Computed values

* Re3Ge (space group #139): r2SCAN meta-GGA ΔHf 0.40 eV/atom
* InAlSb2 (space group #160), +2% (0001) biaxial strain, out-of-plane dimension fixed: r2SCAN meta-GGA minimum optical phonon frequency ω_min at the Γ point (imaginary modes negative) 44.04 cm^-1
* In5P2As3 (space group #119), -0.8% (110) biaxial strain: revPBE0 (remark: doubtful: the k-mesh, or the interpolation on it, may be too coarse) computed direct band gap 1.277 eV; vs lab value: In5P2As3 (alloy, F-43m): band gap = 0.79 eV (film, 77 K, photoluminescence)
* Fe (space group #225), moments aligned ↑↑↓↓: GGA-PBEsol density 9.136 g/cm^3, average distance from each atom to its closest neighbor 2.391 Å; vs lab value: Fe (Im-3m): density = 7.86 g/cm³ (pure)
* As2Sb2Se3Te3 (space group P2/m): optB88-vdW (remark: doubtful: the gap is so narrow that the bands may be crossed or inverted) computed electronic band gap 0.13 eV
* C16H6S6 (space group #15), under 3 GPa: r²SCAN+D3(BJ) computed direct band gap 1.647 eV
* Fe2InN (space group P63/mmc): SevenNet-0 (machine-learned potential) (remark: without LO-TO splitting) highest phonon wavenumber at q = 0 (without LO–TO splitting) 164 cm^-1
* β-cristobalite SiO2 (space group I-42d), +6.75% shear strain between [100] and [001]: r2SCAN meta-GGA computed electronic band gap 6.33 eV; vs lab value: unstrained SiO2 (quartz, P3121): band gap = 9.0 eV (approximate)
* PtCoCu6 (space group #123), +0.8% (001) biaxial strain: GGA-PBEsol volume per atom 11.8 A^3/atom
* K2TaBr6 (space group #225): MACE-MPA-0 (machine-learned potential) (remark: without LO-TO splitting) highest phonon wavenumber at q = 0 (without LO–TO splitting) 192 cm^-1
* GaAl4N5 (space group #82), uniaxial [110] strain of +3%, laterally clamped: GGA-PBEsol minimum optical phonon frequency ω_min at the Γ point (imaginary modes negative) 239.1 cm^-1, mean electronic dielectric constant ε∞ 4.924, n∞ (orientational average) 2.219
* CoO (space group #216), moments aligned ↑↑↓↓: r2SCAN meta-GGA (remark: doubtful) energy relative to the state initialized with parallel spins -116.5 meV per Co atom
* IrSe2 (space group #136): r2SCAN meta-GGA volume per atom 20.7 A^3/atom; vs lab value: IrSe2 (Pnma): volume = 19.35 Å³/atom (diffraction)
* RuAu2O2F4 (space group #12): SOGGA (remark: doubtful: it includes the strain energy of another functional's geometry) ΔHf -0.80 eV/atom
* Mn2Rh3Sb (space group #164): r2SCAN meta-GGA net spin moment 1.67 μ_B/atom
* Ta2RhTe6 (space group #12): GGA-PBEsol density of states within about 0.2 eV of the Fermi energy 0.539 states/eV per atom